DFT results

Formula & Symmetry & Case & experimental value & Functional & Remark & Result \\
\hline
SrPd2P4 & I4/mmm & (100) surface, 10.3 Å film & - & HSE06 hybrid DFT & doubtful: it includes the strain energy of another functional's geometry & surface energy σ 0.50 J/m² \\
InRu₃Ta₂ & P4/mmm & neutral V_Ta defect, 24 atoms per supercell, pure elements as reference & - & r2SCAN meta-GGA & - & formation energy 1.69 eV \\
2H-WSe2 & P63/mmc & Ni substituting for W, 1 in 18 & - & BEEF-vdW & doubtful: it includes the strain energy of another functional's geometry & substitution energy 3.40 eV \\
ZnBe₂Te₃ & Cc & Cu_Zn defect, 1 out of 6 & - & r2SCAN meta-GGA & - & substitution energy 1.37 eV \\
Ru₂SrO₆ & P3̄1m & In_Ru defect, In doping level: 16.7% & undoped Ru2SrO6 (P-31m): band gap = 0.4 eV (single crystal, 10 K, Ru L3 RIXS) & HSE06 hybrid DFT & - & calculated largest gap near EF 0.876 eV; calculated electronic gap between occupied and empty levels 0.000 eV; net spin magnetic moment per cell 1 Bohr magnetons; largest local spin magnetic moment μ_spin 1.969 Bohr magnetons \\
Cs₂Po₅ (001) surface & C2/m & slab thickness = 5.3 Å & - & HSE06 hybrid DFT & - & calculated direct band gap 1.101 eV \\
Mn₂La₂O₃Se₂ (100) surface & I4/mmm & slab thickness = 4.0 Å & - & DFT (PBEsol) & not the ground state & largest local spin magnetic moment μ_spin 4.102 Bohr magnetons \\
BiRuAs & P2₁/c & - & - & DFT (PBEsol) & - & DOS near EF (about ±0.4 eV) 0.648 states/eV per atom \\